Simulation summary

When NaSc2BiO6 (R3) (at 4 GPa) is calculated with HSE06 hybrid DFT, the cell volume per atom is 12.3 Å³/atom. We ran SevenNet-0 (machine-learned potential) on Sc2SnSb (R-3m) (on the lattice of Sc2SnAs) (remark: without LO-TO splitting) and found that its highest-frequency Γ mode without LO–TO splitting is 248 cm-1. When Tl2PBi (I-42d) (on the lattice of In2PBi) is calculated with r²SCAN+SOC, the average DOS within approximately ±0.2 eV of the Fermi level is 0.092 states/eV per atom. We ran HSE06 hybrid DFT on CaYPt2 (P4/mmm) (-0.75% uniaxial strain along [001]) and found that its average DOS within approximately ±0.2 eV of the Fermi level is 0.404 states/eV per atom, its average electron speed at the Fermi level is 6.802 10⁵ m/s, its strain-induced change in total energy is 0.397 meV atom⁻¹ and its uniaxial tensile stress (negative in compression) is -0.448 GPa. We ran DFT-LDA on WNbS2Se2 (P-6m2) and found that its average DOS within approximately ±0.2 eV of the Fermi level is 0.464 states/eV per atom. When rhombohedral BaTiO3 (R3m) is calculated with GW (G₀W₀@HSE06), the calculated energy gap is 4.26 eV. Experimentally, BaTiO3 (P4mm) has a band gap of 3.25 eV. When FePt2Pd (P4/mmm) is calculated with r²SCAN+rVV10 (remark: not the ground state), the magnetic moment per atom is 1.03 μB per atom. We ran DFT-LDA on Cs2SnCl2I2 (I4/mmm) (+1.6% biaxial strain in the (100) plane) and found that its cell volume per atom is 39.6 Å³/atom. When Te (P3_121) (at 2 GPa) is calculated with DFT-LDA (remark: without LO-TO splitting), the highest-frequency Γ mode without LO–TO splitting is 126 cm-1. Experimentally, Te (trigonal, P3121) at ambient pressure has a highest zone-centre phonon of 140 cm⁻¹ (300 K, Raman scattering). We ran HSE06+D3(BJ) on La3H2FCl6 (Cm) and found that its calculated energy gap is 5.58 eV. We ran HSE06+D3(BJ) on La2InSbTe6 (Cm) and found that its calculated minimum direct band gap is 1.138 eV. When YRhC2 (Amm2) (+2% uniaxial strain along [010]) is calculated with DFT-LDA, the average DOS within approximately ±0.2 eV of the Fermi level is 0.200 states/eV per atom and the average electron speed at the Fermi level is 3.559 10⁵ m/s. When ScGa4AlSb6 (P3m1) is calculated with HSE06 hybrid DFT, the calculated energy gap is 0.93 eV. When In2AlBSb4 (Amm2) is calculated with r2SCAN meta-GGA (remark: doubtful: the result may have an error that comes from the set-up or the analysis), the average distance from the Sb site to the atoms in its nearest-neighbour shell is 2.558 Å. When Al4SiC4 (P6_3mc) (+2.25% uniaxial strain along [11-20], other dimensions held) is calculated with r2SCAN meta-GGA, the strain-induced change in total energy is 6.444 meV atom⁻¹ and the uniaxial tensile stress (negative in compression) is 7.999 GPa. We ran HSE06 hybrid DFT on NaO3 (P2_1) (at 10 GPa) (remark: doubtful: the cells may differ in a second way, such as a distortion that only some of them made, so their differences needn't come from the stated change) and found that its lowest zone-center optical phonon frequency (negative if imaginary) is 111.4 cm-1. We ran rVV10 on HfRuI2Br4 (C2/m) (remark: doubtful) and found that its hole effective mass (harmonic mean over directions) is 5.687 m_0. When PbCu2O3 (Cmmm) (on the lattice of BaCu2O3) is calculated with HSE06 hybrid DFT (remark: doubtful: a control may not isolate what it is meant to, or may not be quite as described; without LO-TO splitting), the highest-frequency Γ mode without LO–TO splitting is 613 cm-1. When InMnGaF6 (P312) (+3% biaxial strain in the (0001) plane) is calculated with HSE06 hybrid DFT, the cell parameter a is 5.626 Å, the calculated density is 3.719 g/cm^3 and the longest F–X distance (X = first-shell neighbor) is 2.164 Å. When Ta2O5 (C2/m) is calculated with DFT (PBEsol) (remark: doubtful: a label or description may not fit the structure that was computed), the E_form is -2.71 eV/atom. As measured, Ta2O5 (phase not stated) has a formation enthalpy of -3.1 eV/atom (298 K). We ran WC on PbHg2ZnTe4 (R3m) and found that its electron effective mass m* is 0.10 m_0. When Tl2FBr (R-3m) is calculated with SG4, the low-frequency dielectric constant is 37.0. When Ni4CdSb (C2/m) is calculated with SOGGA, the average DOS within approximately ±0.2 eV of the Fermi level is 0.741 states/eV per atom. We ran PET-MAD-S 1.6 (machine-learned potential) on Ga5AlP3Sb3 (P3m1) and found that its cell volume per atom is 24.4 Å³/atom. We ran HSE06 hybrid DFT on KAuO2 (Cmcm) (+0.75% biaxial strain in the (001) plane) and found that its calculated energy gap is 3.23 eV. We ran vdW-DF on HfZrS4 (P2/m) and found that its E_form is -1.84 eV/atom. When RbZnGaBr6 (P312) is calculated with DFT (PBEsol), the bulk modulus B0 is 17 GPa. We ran r2SCAN meta-GGA on KRb3BeP2 (R3m) and found that its cell volume per atom is 35.2 Å³/atom. When TiP2O6F2 (P-3) is calculated with SevenNet-l3i5+D3(BJ) (machine-learned potential), the E_form is -2.60 eV/atom. When Nb3Au (Pm-3n) is calculated with DFT (PBEsol), the bulk modulus B0 is 202 GPa. We ran PBEsol on HSE06 bands + SOC on BaZrN2 (I-42d) and found that its directionally averaged electron mobility at room temperature is 66.82 cm²/(V s), its μe,ab (300 K) is 68.70 cm²/(V s), its 300 K electron mobility along the crystallographic c-axis is 63.07 cm²/(V s), its p-type carrier mobility at room temperature (orientational average) is 36.00 cm²/(V s), its in-plane (ab) hole mobility at room temperature is 42.93 cm²/(V s) and its out-of-plane (c-axis) hole mobility at room temperature is 22.14 cm²/(V s). We ran DFT (PBEsol) on AuCu3Zn4 (P4/mmm) (+3% shear strain between [100] and [001]) (remark: without LO-TO splitting) and found that its highest-frequency Γ mode without LO–TO splitting is 220 cm-1.